When ordered In0.5Ga0.5As (space group P3m1, no. 156) ((10-10) in-plane biaxial strain of +1.6%) is calculated with PBEsol, the elastic strain energy is 4.483 meV per atom and the direction-averaged in-plane stress σ_ip (positive for tension) is 1.842 GPa.
We ran DD-r2SCANH on Ta2O5 (space group C2/m) (-1.2% uniaxial strain along [100]) and found that its computed smallest direct gap is 5.866 eV. As measured, unstrained Ta2O5 (Amm2) has a band gap of 4.0 eV (powder, diffuse reflectance).